Computed values

r2SCAN meta-GGA gives IrGa3 [P42/mnm] a formation energy of -0.38 eV per atom. When it is measured, the formation enthalpy is -165 kJ/mol, or -0.427 eV/atom (298 K, direct synthesis calorimetry). HISS gives monoclinic GaN2OP [Cc] a theoretical band gap by HISS of 6.71 eV and a theoretical excess of the least direct gap over the band gap by HISS of 0.12 eV. HSE06 hybrid DFT gives Al2WSiON4 [P63mc] a theoretical least direct gap of 1.87 eV. HSE06 hybrid DFT gives monoclinic CrS3Si [C2/m] a theoretical least direct gap of 2.43 eV. r2SCAN meta-GGA predicts that Ni3CdZn2Al12 [P4/mmm] (elements: Cd and Zn) has an energy of the cheapest swap of Cd and Zn of 0.46 eV. Boltzmann equation in PET-MAD, on a structure that the potential relaxed and DFT didn't gives orthorhombic AuCuTe4W [I222] (temperature: 300) a share of the lattice thermal conductivity that is tunnelling between modes at 300 K by the Boltzmann equation in a learned potential of 3.09 %, a share of the heat-carrying phonons' scattering that is by four-phonon collisions at 300 K by the Boltzmann equation in a learned potential of 11.8 %, a free path beyond which half of the heat is carried at 300 K by the Boltzmann equation in a learned potential of 37.9 nm, a lattice thermal conductivity along a at 300 K by the Boltzmann equation in a learned potential of 2.02 W/(m K), a lattice thermal conductivity along b at 300 K by the Boltzmann equation in a learned potential of 2.42 W/(m K) and a lattice thermal conductivity along c at 300 K by the Boltzmann equation in a learned potential of 0.49 W/(m K). r2SCAN meta-GGA predicts that rhombohedral BiCdO3 [R3] has a formation energy of -1.17 eV per atom. Boltzmann transport at a constant relaxation time (r2SCAN's bands fitted to HSE06's, with spin-orbit coupling) predicts that trigonal AuCu2Se4V [P3_1] (temperature: 600, bands: hse06, doping: 19) has a Seebeck coefficient with 10¹⁹ holes per cm³ at 600 K from the bands alone of 466 μV/K, a conductivity mass with 10¹⁹ holes per cm³ at 600 K of 0.78 mₑ, a complexity factor with 10¹⁹ holes per cm³ at 600 K of 3.8, a peak power factor with holes at 600 K for 10 fs of 35.7 μW/(cm K²), a peak power factor with holes at 600 K for 10 fs along the best axis of 36.7 μW/(cm K²) and a ratio of the best axis's peak power factor with holes at 600 K to the worst axis's at that doping of 1.1. r2SCAN+rVV10 gives cubic CsCuS3Se [P2_13] a density of 3.49 g/cm³, an energy above competing phases of 52 meV/atom and a cohesive energy of 3.31 eV/atom. Meep, on r2SCAN with the gap of HSE06 predicts that monoclinic As4FeOs [P2/m] has a wire-grid extinction ratio at 365 nm of 30.6 dB and a wire-grid transmittance at 365 nm of 49 %. Boltzmann equation in r2SCAN predicts that double perovskite Ba2O6SbSc (temperature: 300) has a mean lattice thermal conductivity at 300 K by the Boltzmann equation in r2SCAN of 9.28 W/(m K), a lattice thermal conductivity in its worst direction at 300 K by the Boltzmann equation in r2SCAN of 9.28 W/(m K), a ratio of the best direction's lattice thermal conductivity to the worst's at 300 K by the Boltzmann equation in r2SCAN of 1.00, a mean width of the phonons, as a share of their frequency, at 300 K by the Boltzmann equation in r2SCAN of 1.43 % and a share of the lattice thermal conductivity that is tunnelling between modes at 300 K by the Boltzmann equation in r2SCAN of 3.22 %. r2SCAN meta-GGA gives hexagonal B4HgNbTi2 [P-6m2] a formation energy of -0.78 eV per atom. r2SCAN+rVV10 predicts that Sc2BiTe [P-6m2] has a density of 6.71 g/cm³, an energy above competing phases of -17 meV/atom, a cohesive energy of 4.50 eV/atom and a states at Fermi level of 0.46 per eV per atom. r2SCAN meta-GGA gives monoclinic Ba8Be24O31 [C2] a density of 4.36 g/cm³, an energy above competing phases of 37 meV/atom and a cohesive energy of 5.98 eV/atom. r2SCAN's bands fitted to HSE06's (with spin-orbit coupling) predicts that HgZnGa4O8 [F-43m] (temperature: 300, bands: hse06, carriers: electrons, doping: 19) has a band gap of the bands used, in HSE06 with spin-orbit coupling of 2.84 eV. phonons alone in r2SCAN, at 300 K gives rhombohedral Ca2Cu9Zn8 [R-3m] (spin-orbit: if heavy) a phonon-limited resistivity at 300 K of 16.55 μΩ cm and a mean free path of electrons at 300 K in r2SCAN, with any correction for spin-orbit coupling of 8.1 nm. r2SCAN+U gives orthorhombic vanadium monoxide (VO) [Pmmn] a mean linear thermal expansion at 300 K in the full quasi-harmonic approximation by r2SCAN+U of 8.6 10⁻⁶/K and a share of the positive part of the expansion at 300 K that modes with a negative Grüneisen parameter cancel, by r2SCAN+U of 0.00 %. derived from AMSET without the carriers' screening of phonons (r2SCAN's bands fitted to HSE06's, with spin-orbit coupling), and from the phonons' Boltzmann equation (r2SCAN+rVV10) predicts that tetragonal HgMgP4Sn2 [I-4] has a peak figure of merit with holes at 600 K for the lattice scaled from 300 K of 0.66. HSE06 hybrid DFT predicts that Ba2PdF6 [Cmce] has a theoretical least direct gap of 4.14 eV and a theoretical band gap with spin-orbit coupling of 4.09 eV. optB86b-vdW predicts that orthorhombic BaPt3Zn2 [Cmmm] has a volume of 19.1 Å³ per atom. r2SCAN meta-GGA gives trigonal AcGaN2 [P3_121] a theoretical least direct gap of 2.62 eV. HSEsol gives monoclinic BeLa2O4 [P2_1/c] an electronic permittivity of 4.29, a lowest optical vibration at Γ of 69 cm⁻¹, a highest vibration at Γ, with the longitudinal shift of 894 cm⁻¹ and a mean frequency of the polar vibrations of 150 cm⁻¹. Boltzmann equation in the hybrid HSE06, with Mg's mass set to 58.7 predicts that MgNiO2 [R-3m] (temperature: 300, grain: 20, mass of: Mg, mass: 58.7) (remark: without scattering by spins) has a mean lattice thermal conductivity at 300 K by the Boltzmann equation in HSE06, with one element's mass changed of 24.47 W/(m K), a lattice thermal conductivity in its best direction at 300 K by the Boltzmann equation in HSE06, with one element's mass changed of 24.98 W/(m K), a lattice thermal conductivity in its worst direction at 300 K by the Boltzmann equation in HSE06, with one element's mass changed of 24.22 W/(m K), a ratio of the best direction's lattice thermal conductivity to the worst's at 300 K by the Boltzmann equation in HSE06, with one element's mass changed of 1.03, a mean lattice thermal conductivity with one isotope of each element at 300 K by the Boltzmann equation in HSE06, with one element's mass changed of 25.44 W/(m K) and a lattice thermal conductivity along a at 300 K by the Boltzmann equation in HSE06, with one element's mass changed of 24.22 W/(m K). r2SCAN meta-GGA gives an orthorhombic ordered SnTe0.2S0.8(210) slab [Pnma] a surface energy of 0.22 J/m².